crystal & space group & case & method & volume [Å³ per atom] & observed \\
\hline
Be$_{2}$Ge & Fm-3m, #225 & +1.5% biaxial strain in the (110) plane & PBE & 13.4 & - \\
W4Mo3 & Fmmm & - & PET-OMat-S (machine-learned potential) & 16.0 & - \\
Hf4ZrC4O & R3m & +0.8% uniaxial strain along [1-100] & PBE & 12.6 & - \\
TaNb$_{3}$As$_{2}$P$_{2}$ & Cm, #8 & +1% biaxial strain in the (001) plane & PET-OMat-S (machine-learned potential) & 17.2 & - \\
Ti$_{2}$Co$_{2}$GeSi & P-6, #174 & +3% uniaxial strain along [0001] & PET-OMat-S (machine-learned potential) & 13.5 & - \\
Li$_{4}$TaCo$_{3}$O$_{8}$ & R-3m, #166 & - & PET-OMat-S (machine-learned potential) & 9.5 & - \\
ilmenite-type MgGeO3 & R-3 & at 2.5 GPa & r²SCAN & 9.6 & MgGeO3 (R-3) at ambient pressure: volume = 9.67 Å³/atom (diffraction) \\
In$_{6}$GaP$_{2}$As$_{5}$ & R3m, #160 & - & PBEsol & 26.6 & - \\